Calculated properties

- orthorhombic LuNiC2 in Amm2, No. 38: rev-vdW-DF2 energy of formation -0.4 eV per atom
- Ni3Ti-type HfPd3: vdW-DF2 energy of formation -0.8 eV per atom [expt.: formation enthalpy -354 kJ/mol (powder, direct synthesis calorimetry)]
- monoclinic CdP4 in P21/c, No. 14: r²SCAN+rVV10 energy of formation -0.1 eV per atom
- cubic PtCu3 in Pm-3m, No. 221: PBE energy of formation -0.1 eV per atom [expt.: formation enthalpy -43.2 kJ/mol]